We ran r2SCAN on lanthanum magnesium nitride (La2Mg3N4) in P-3m1 and found that its cell volume per atom is 15.5 Å^3/atom.
We ran r²SCAN+rVV10 on Y(CO3)(OH)·H2O in P21 and found that its cell volume per atom is 9.6 Å^3/atom.
We ran PBE on Ti8O in P-3m1 and found that its cell volume per atom is 15.8 Å^3/atom.
When magnesium technetium hydride (Mg2TcH7) in C2/c is calculated with r2SCAN, the cell volume per atom is 8.2 Å^3/atom.
When lutetium nickel beryllium silicide (LuNiBe2Si) in I4mm is calculated with r2SCAN, the cell volume per atom is 13.3 Å^3/atom.
When parkerite (Ni3Bi2S2) is calculated with PBE, the cell volume per atom is 18.8 Å^3/atom. In the lab, it shows a volume of 18.28 Å³/atom (diffraction).
We ran r²SCAN+D4 on Hg2OCl in P-1 and found that its cell volume per atom is 23.8 Å^3/atom. In experiments on Hg2OCl (C2/c), the volume is 20.11 Å³/atom (diffraction).
When TbPd2Cd4 intermetallic in Fmmm is calculated with r2SCAN, the cell volume per atom is 20.1 Å^3/atom.
We ran r2SCAN on barium silver antimonide (BaAg2Sb4) in Fddd and found that its cell volume per atom is 32.1 Å^3/atom.
We ran r²SCAN+rVV10 on aluminum chromium sulfide (Al2CrS4) in I4/m and found that its cell volume per atom is 21.1 Å^3/atom.
When KPbAs in P63/mmc is calculated with r2SCAN, the cell volume per atom is 28.5 Å^3/atom.
When Ti4Ta3V intermetallic in Im-3m (without spin polarization) is calculated with r2SCAN, the cell volume per atom is 16.9 Å^3/atom.
We ran r²SCAN+rVV10 on potassium beryllium hydride (K3BeH5) in Pnma and found that its cell volume per atom is 16.3 Å^3/atom.
When MgNiAl2 intermetallic in Fm-3m is calculated with PBE, the cell volume per atom is 14.7 Å^3/atom.
When ThSnF6 in P2 is calculated with r2SCAN, the cell volume per atom is 16.7 Å^3/atom.
When sodium vanadium oxide (NaV2O4) in Pmc21 is calculated with r²SCAN+U, the cell volume per atom is 10.1 Å^3/atom. When NaV2O4 (C2/c) is measured, the volume is 11.58 Å³/atom (293 K, diffraction).